Compound & Symmetry & Theory & Atomic volume [Å3/atom] & expt. \\
\hline
Cl2 Ni2 O3 Te1 & P2₁/m, monoclinic & r2SCAN+U+rVV10 & 16 & - \\
kesterite-type Cu₂ZnSnSe₄ & - & r2SCAN+rVV10 & 23 & Cu2ZnSnSe4 (I-42m): volume = 22.93 Å³/atom (diffraction) \\
Co1 Ge3 Zr1 & Cmmm, orthorhombic & DFT (r2SCAN) & 16 & - \\
LiV72Ge23N24 & Fmm2 & DFT (r2SCAN) & 12 & - \\
Cr3CN & Cmcm & DFT (r2SCAN) & 10 & - \\
Cu3 Tb8 Te16 & P1, triclinic & r2SCAN+rVV10 & 28 & - \\
LaIn4 & Imma & DFT (r2SCAN) & 27 & - \\
AgPd2Se3 & P-3m1 & DFT (r2SCAN) & 21 & - \\